Formula, Symmetry, experiment, Theory, Calculated band gap Eg [eV]
Y5Ni2IF, I4/mcm, -, r2SCAN meta-GGA, 0.00
Na4RhH5, I4/m, -, r2SCAN+rVV10, 0.00
Na2TaNbO4, Pmma, -, HSE06 with spin-orbit coupling, 2.31
double perovskite OsLa₂NaO₆, -, -, r2SCAN meta-GGA, 1.36
LaBaH₂OCl, "P4/nmm, tetragonal", -, r2SCAN+rVV10, 3.37
W7Te12S14, P3, -, HSE06 hybrid DFT, 1.08
Be₈CaN₆, "P6̄, hexagonal", -, r2SCANh, 3.05
hcp Re, P63/mmc, "band gap 0 eV (a metal, no gap)", r2SCAN meta-GGA, 0.00
RbCsTe₃, "Cmc2₁, orthorhombic", -, r2SCAN+rVV10, 0.69
TaNiYCaO₆, "P2₁, monoclinic", -, r2SCAN+U, 4.06
Ba2AlSe3, R-3c, -, HSE06 hybrid DFT, 2.38
Zr₇AgSr₁₆O₃₂, "P1̄, triclinic", -, r2SCAN0, 1.92